Q: What does HSE06@PBE give for Ge2 Li1 N3 [Cmc2$_{1}$]?
A: The theoretical widest gap near the Fermi level is 4.361 eV and the theoretical gap between filled and empty levels is 4.361 eV.
When it is measured, the band gap is 4.16 eV.

Q: What does PBE give for P incorporated on the S sublattice (P$_\text{S}$) (site 2 of 7) in ordered WS$_{1.75}$Te$_{0.25}$ [P3m1] (site fraction 1/21)?
A: The theoretical widest gap near the Fermi level is 0.577 eV and the theoretical gap between filled and empty levels is 0.000 eV.